The (10-10) surface of TaCrN (P31m) (13.1 Å film) was studied in HISS, where its calculated VBM–CBM gap equals 0.00 eV.

Within HSE06, the CaAs₂ (0 1 0) surface (Pnma) (t_film = 7.6 Å) is found to have a calculated VBM–CBM gap of 1.43 eV.

The (110) surface of MgPd2Zn (P4/mmm) (8.3 Å film) was studied in r2SCAN, where its calculated VBM–CBM gap equals 0.00 eV.

La3NOS2 (C2/m) was studied in HSE06, where its calculated VBM–CBM gap equals 2.95 eV.

Within r²SCANh, Ba₃GeO (I4/mcm) is found to have a calculated VBM–CBM gap of 0.51 eV. Measurements on Ba3GeO (orthorhombic inverse perovskite, Pnma) find a band gap of 0.58 eV (ceramic, 300 K, diffuse reflectance).

The (010) surface of Li2O (Pnma) (9.3 Å film) was studied in HSE12s, where its calculated VBM–CBM gap equals 3.88 eV. Experiment gives bulk Li2O (Fm-3m) a band gap of 8.0 eV (single crystal).

The (11-20) surface of Ca2H3Br (P-3m1) (11.6 Å film) was studied in HSE06, where its calculated VBM–CBM gap equals 2.88 eV.

Within HSE06, RbLiSe (P4/nmm) is found to have a calculated VBM–CBM gap of 3.45 eV.

Within PBEsol, the PdNi (0 0 1) surface (C2/m) (t_film = 17.3 Å) is found to have a calculated VBM–CBM gap of 0.00 eV.

La₂GaSi₅ (Amm2) was studied in HSE12s, where its calculated VBM–CBM gap equals 0.00 eV.

Within HSE06, the Ca₂Bi₃ (1 0 0) surface (C2/m) (t_film = 12.0 Å) is found to have a calculated VBM–CBM gap of 0.00 eV.

Pt2Te2Se3S5 (P1) was studied in r²SCAN+rVV10, where its calculated VBM–CBM gap equals 0.26 eV.

MoRh₃Al₂ (P4/mmm) was studied in HSE12s, where its calculated VBM–CBM gap equals 0.00 eV.

Within HSE06, the (010) surface of IrTe5 (C2/m) (6.1 Å film) is found to have a calculated VBM–CBM gap of 0.00 eV.

Within r²SCANh, LaY₂In₃Se₆ (C2/m) is found to have a calculated VBM–CBM gap of 1.58 eV.

Within HISS, the (100) surface of Ti3W4 (Fmm2) (7.9 Å film) is found to have a calculated VBM–CBM gap of 0.00 eV.

Mg₃SiO (Imma) was studied in M06-SX, where its calculated VBM–CBM gap equals 0.00 eV.

A sheet of AlB₂N₃ (P6₃/mcm) (2 monolayers) was studied in LDA, where its calculated VBM–CBM gap equals 3.40 eV.

Within HSE06, a sheet of GeTe (P3m1) (2 monolayers) is found to have a calculated VBM–CBM gap of 1.31 eV. When bulk GeTe (R3m) is measured, the optical gap is 0.5 eV.

CdZn₂O₃ (Cmc2₁) was studied in CAM-B3LYP, where its calculated VBM–CBM gap equals 5.04 eV.

The (010) surface of Ag5Cu4 (Fmm2) (11.8 Å film) was studied in HSE06, where its calculated VBM–CBM gap equals 0.00 eV.

the CoNi₃Cu₂ (1 0 0) surface (Pmn2₁) (t_film = 3.7 Å) was studied in PBEsol+DMFT, where its calculated VBM–CBM gap equals 0.00 eV.

Within HSEsol, Al₂O₃ (Cmc2₁) is found to have a calculated VBM–CBM gap of 5.96 eV. In experiments on Al2O3 (α, R-3c), the band gap is 8.8 eV (direct).

The (110) surface of Mg2Pd3Zn (P4/mmm) (8.4 Å film) was studied in r²SCAN-L, where its calculated VBM–CBM gap equals 0.00 eV.